AM05 predicts that orthorhombic B<sub>4</sub>CoFe<sub>2</sub>La<sub>2</sub>Pt (space group C222, no. 21) (+1.5% uniaxial strain along [001]) has a mean density of states in a window of roughly ±0.2 eV centred on E<sub>F</sub> of 0.488 states/eV per atom.

PET-OMat-S (machine-learned potential) predicts that orthorhombic Al<sub>6</sub>Ru<sub>2</sub>W (space group Fmmm, no. 69) has an average volume per atom of 14.6 Å³ per atom.

r²SCAN gives Mn3CdO4 (space group Pmmm) (remark: not the ground state) an average volume per atom of 11.6 Å³ per atom.

HSE06 predicts that MnS2 (space group P63mc) (spins up-up-down-down) has a maximum site-projected spin moment of 3.385 μ_B. Experimentally, MnS2 (Pa-3) has an ordered moment of 5 μB (for Mn, 4.2 K).

TM gives monoclinic C<sub>2</sub>H<sub>4</sub>O<sub>2</sub>SSe (space group Pc, no. 7) (at 4.5 GPa) a directionally averaged hole effective mass (harmonic mean) of 1.224 m0.

r²SCAN gives orthorhombic B<sub>4</sub>Mo<sub>3</sub>Pt (space group Pmmm, no. 47) (+0.5% uniaxial strain along [100]) a longest Pt bond length in the first coordination shell of 2.364 Å and a mean transverse strain ε<sub>trans</sub> of -0.186 %.

LDA gives SC16 GaAs (space group Pa-3) (+2.4% biaxial strain in the (001) plane) an average volume per atom of 21.0 Å³ per atom. Experimentally, unstrained GaAs (F-43m) has a volume of 22.59 Å³/atom (diffraction).

r2SCAN+D3(BJ) gives rhombohedral AgSb<sub>2</sub>Se<sub>4</sub> (space group R-3m, no. 166) an average volume per atom of 24.6 Å³ per atom.

DD-RSH-CAM gives NaGaCl3Br (space group P1) a computed E<sub>g</sub> of 7.30 eV.

r²SCAN predicts that Ca2LaAg2Ga7 (space group R-3m) has an average volume per atom of 20.0 Å³ per atom.

HSE06 predicts that monoclinic Al<sub>3</sub>BInN<sub>5</sub> (space group Cm, no. 8) has a computed minimum vertical band gap of 3.498 eV.

LDA predicts that PtNb2Te6 (space group C2/m) (remark: doubtful: it includes the strain energy of another functional's geometry) has an E<sub>form</sub> of -0.43 eV per atom.

PBEsol predicts that tetragonal Al<sub>5</sub>LaSr<sub>4</sub> (space group P4/mmm, no. 123) has a compression modulus of 36 GPa.

PBEsol gives PtRhCo8 (space group P4/m) (+1% biaxial strain in the (001) plane) an average volume per atom of 11.4 Å³ per atom.

rev-vdW-DF2 gives orthorhombic F (space group Cmce, no. 64) an average volume per atom of 14.8 Å³ per atom.

PET-OMat-S (machine-learned potential) gives rhombohedral MgPb<sub>4</sub>S<sub>2</sub>Se<sub>3</sub> (space group R3m, no. 160) (remark: without LO-TO splitting) a highest optical phonon frequency at Γ of 305 cm⁻¹.

LDA predicts that tetragonal Pb<sub>2</sub>Pt<sub>2</sub>SSe<sub>3</sub> (space group P4mm, no. 99) has an average volume per atom of 21.3 Å³ per atom.

r²SCAN gives In2SiO5 (space group Pnma) (on the lattice of Y2SiO5) a computed minimum vertical band gap of 2.167 eV.

LDA predicts that tetragonal Ag<sub>4</sub>Ni<sub>5</sub> (space group I4/mmm, no. 139) has a mean density of states in a window of roughly ±0.2 eV centred on E<sub>F</sub> of 1.221 states/eV per atom, a spin polarization near the Fermi level of -53.33 % and a maximum site-projected spin moment of 0.535 μ_B.

r2SCAN+rVV10 gives rhombohedral Cu<sub>2</sub>GaY<sub>4</sub>Zn (space group R-3m, no. 166) an E<sub>form</sub> of -0.39 eV per atom.

r²SCAN gives cubic O<sub>6</sub>Sr<sub>2</sub>TaZr (space group Fm-3m, no. 225) an E<sub>form</sub> of -3.34 eV per atom.

PET-MAD-S 1.6 (machine-learned potential) gives tetragonal Hf<sub>5</sub>Ir<sub>4</sub>Pd (space group P4/mmm, no. 123) a frequency of the lowest Γ-point optical mode (negative values denote imaginary frequencies) of 30.37 cm⁻¹.

r²SCAN gives orthorhombic AlCu<sub>2</sub>InSe<sub>4</sub> (space group Ama2, no. 40) a density of 5.262 g cm⁻³, an average nearest-neighbor distance ⟨d<sub>NN</sub>⟩ of 2.423 Å, an a-axis length of 8.065 Å, a b of 8.082 Å and a c of 11.33 Å.

PBEsol gives hexagonal MoN<sub>2</sub>V (space group P-6m2, no. 187) a C13 of 185.1 GPa, a C33 of 863.7 GPa, a C44 of 208.1 GPa, a ν (Hill average) of 0.229, a polycrystalline P-wave velocity of 9.340 km/s and an aggregate shear-wave velocity V<sub>S</sub> of 5.535 km/s.

PBEsol gives tetragonal GeLaPt<sub>3</sub> (space group P4mm, no. 99) a density of 14.02 g cm⁻³, an average nearest-neighbor distance ⟨d<sub>NN</sub>⟩ of 2.541 Å, an a-axis length of 4.102 Å, a c of 5.610 Å and an average nearest-neighbor distance at the 8-coordinate La site of 3.156 Å.

r2SCAN+D3(BJ) predicts that Se (space group R-3m) has an a-axis length of 3.402 Å, a c of 15.62 Å, a density of 5.024 g cm⁻³, an average nearest-neighbor distance ⟨d<sub>NN</sub>⟩ of 2.155 Å, a shortest Se–neighbor distance in the first coordination shell of 2.155 Å and a longest Se bond length in the first coordination shell of 2.155 Å. Experiment gives Se (granular) a density of 4.8 g/cm³.

optPBE-vdW predicts that rhombohedral CuMg<sub>4</sub>Pd<sub>3</sub> (space group R-3m, no. 166) has an average volume per atom of 16.1 Å³ per atom.

PBEsol gives rhombohedral AgGa<sub>2</sub>InSc<sub>4</sub> (space group R-3m, no. 166) a mean density of states in a window of roughly ±0.2 eV centred on E<sub>F</sub> of 0.835 states/eV per atom.

PBEsol+SOC predicts that cubic C<sub>4</sub>H<sub>12</sub>Br<sub>4</sub>FeP (space group F-43m, no. 216) has a maximum site-projected spin moment of 3.655 μ_B and a largest orbital moment magnitude on any atom of 0.068 μ_B.

PBEsol gives beta-Ga<sub>2</sub>Se<sub>3</sub> (-1% uniaxial strain along [001]) an electron effective mass of 0.13 m0.

PBEsol predicts that hexagonal N<sub>2</sub>ZnZr<sub>3</sub> (space group P6<sub>3</sub>/mmc, no. 194) has an E<sub>form</sub> of -1.35 eV per atom.

r²SCAN gives monoclinic Al<sub>7</sub>Co<sub>3</sub>Ni<sub>2</sub>Pt<sub>2</sub> (space group P2/m, no. 10) (+4.5% shear strain between [010] and [100]) a net magnetization of 0.26 μ_B/atom.